Calculated properties

crystal; symmetry; case; functional; remark; atomic volume [Å^3/atom]; measured
Hf5 Zn3; P4/mmm; -; GGA-PBEsol; -; 18.6; -
Hf3 S1 Se1 Te4; P3m1; under an applied pressure of 6 GPa; rev-vdW-DF2; -; 24.2; -
Mn1 Pd3; P63/mmc; -; r²SCAN; -; 14.9; Mn1 Pd3 (I4/mmm): volume 14.83 Å³/atom (diffraction)
Li2CdSiS2Te2; C2; -; PET-OMat-S (machine-learned potential); -; 25.5; -
Ba2ScBiHf2O9; Cmmm; -; HSE06; -; 14.0; -
O3 Pb1 Zn2; Immm; under an applied pressure of 10 GPa; MACE-MPA-0 (machine-learned potential); -; 12.3; -
Co4Ga3Al; R-3m; at 4.5 GPa; r²SCAN; -; 11.2; -
Cs2LiNF6; Fm-3m; at 9 GPa; HSE06; -; 13.1; -
Hf1 Mo2 Pt1 Se8; P2/m; under an applied pressure of 2 GPa; rev-vdW-DF2; -; 20.9; -
Au1 Ta4; Fmmm; -; EAM (force field); doubtful: it relaxed to a cell whose proportions differ from the given one's by over 8%; 18.2; -
Cu2 Hf3 Si4; C2/m; -; PET-OMat-S (machine-learned potential); -; 15.5; -
purple plague (AuAl2); -; uniaxial strain ε = +2% along [110]; LDA; -; 17.7; unstrained AuAl2 (Fm-3m): volume 18.00 Å³/atom (diffraction)